Calculated properties

Calculations on hexagonal europium copper antimonide EuCuSb [P63/mmc, no. 194] with r2SCAN yield a bulk modulus B of 56 GPa.

Calculations on trigonal rhodium mercury boride Rh6Hg2B [P-3m1, no. 164] with r2SCAN yield a bulk modulus B of 203 GPa.

With r2SCAN, we obtain for trigonal hafnium copper phosphide HfCu2P2 [P-3m1, no. 164] a bulk modulus B of 141 GPa.

With r2SCAN, we obtain for tetragonal intermetallic LiLaIrIn4 [P4/mmm, no. 123] a bulk modulus B of 68 GPa.

Calculations on orthorhombic erbium ruthenium silicide ErRuSi [Pnma, no. 62] with PBE yield a bulk modulus B of 138 GPa.

Calculations on orthorhombic intermetallic MgAuIn [Pnma, no. 62] with r2SCAN yield a bulk modulus B of 74 GPa.

Calculations on tetragonal intermetallic Ce5Pa [I41/amd, no. 141] with r2SCAN yield a bulk modulus B of 53 GPa.

Calculations on xenotime-type LuO4P with r2SCAN yield a bulk modulus B of 163 GPa. Experiment gives LuO4P (I41/amd) a bulk modulus of 169.3 GPa (Hill average of elastic constants measured by Brillouin scattering).